Computed values

Within PET-MAD-S 1.6 (machine-learned potential), PbC (P63/mmc) is found to have a formation energy from the elements of 1.90 eV atom⁻¹.

Sn4SSe7 (P3m1) was studied in PET-OMat-S (machine-learned potential) (remark: doubtful: it includes the strain energy of another functional's geometry), where its formation energy from the elements equals -0.10 eV atom⁻¹.

Within DFT (LDA), In2GaAlO6 (P-6m2) is found to have a formation energy from the elements of -2.32 eV atom⁻¹.

Within DFT-PBE, TaTi3Ge4Si4 (C2) (remark: doubtful: it includes the strain energy of another functional's geometry) is found to have a formation energy from the elements of -0.44 eV atom⁻¹.

Cs2Zn3N2Se (P6/mmm) was studied in DFT-PBE, where its formation energy from the elements equals -0.15 eV atom⁻¹.

TiCu (C2/m) was studied in DFT (LDA) (remark: doubtful: it includes the strain energy of another functional's geometry), where its formation energy from the elements equals 0.06 eV atom⁻¹. Measurements on TiCu (P4/nmm) find a formation enthalpy of -22.2 kJ/mol (powder, calorimetry).

Ga4S3Te3 (Immm) was studied in MACE-MPA-0 (machine-learned potential) (remark: doubtful: it relaxed to a cell whose proportions differ from the given one's by over 8%), where its formation energy from the elements equals -0.18 eV atom⁻¹.

SnHfS2Te2 (Pm) was studied in SevenNet-0 (machine-learned potential) (remark: doubtful: it includes the strain energy of another functional's geometry), where its formation energy from the elements equals -0.74 eV atom⁻¹.

Within DFT-PBE, FePb2TaS6 (Fm-3m) is found to have a formation energy from the elements of -0.34 eV atom⁻¹.

LaYAl2O6 (P4/mmm) was studied in DFT-PBEsol, where its formation energy from the elements equals -3.32 eV atom⁻¹.

Within DFT-PBE, Ag2PdBr4 (P4/mmm) is found to have a formation energy from the elements of -0.32 eV atom⁻¹.

MgHgTe2 (Imma) was studied in DFT-PBEsol, where its formation energy from the elements equals -0.40 eV atom⁻¹.